| crystal | space group | system | method | remark | volume [Å³/atom] | expt. |
|---|---|---|---|---|---|---|
| CuSn2Sb3 | No. 8 | biaxial ε∥ = +1%, (001) plane | r²SCAN | - | 32.0 | - |
| UNi2Ge2 | No. 139 | biaxial ε∥ = +3%, (100) plane | PBEsol | - | 15.8 | unstrained UNi2Ge2 (I4/mmm): volume 15.96 Å³/atom (diffraction) |
| Mg2LiAlTe4 | No. 121 | - | optPBE-vdW | - | 32.7 | - |
| Ba2IrRhTa2F2 | No. 115 | - | r²SCAN | - | 25.2 | - |
| LiTiIrSi | No. 216 | - | r²SCAN | - | 13.2 | - |
| MoCr2InB4 | No. 47 | - | HSE06 | - | 9.9 | - |
| CsEuTe2 | No. 194 | [0001] axis strained uniaxially by -1.2% | PBEsol | - | 39.9 | - |
| Fe3CoPt2Ni2 | Pmmm | - | PET-OMat-S (machine-learned potential) | - | 12.5 | - |
| CsCrTe2 | R3m | - | MACE-MPA-0 (machine-learned potential) | - | 33.6 | - |
| Ag2FeSnS4 | No. 42 | biaxial ε∥ = +1%, (001) plane | SevenNet-0 (machine-learned potential) | - | 23.3 | unstrained Ag2FeSnS4 (I-42m): volume 22.57 Å³/atom (diffraction) |
| BaPd2Si | Pmmn | - | PBEsol | - | 22.1 | - |
| HfTiZr4Sn4 | No. 83 | - | HSE06 | - | 22.0 | - |
| Cd3SeTe2 | P-3m1 | - | PBEsol | - | 25.4 | - |
| Hf2Ti2NbN5 | No. 166 | biaxial ε∥ = +1.2%, (0001) plane | PBEsol | - | 10.6 | - |
| Sn4Te5S | No. 12 | - | PET-MAD-S 1.6 (machine-learned potential) | doubtful: it relaxed to a cell whose proportions differ from the given one's by over 8% | 31.6 | - |
| Nb6V5Ni | No. 71 | - | r²SCAN | - | 15.5 | - |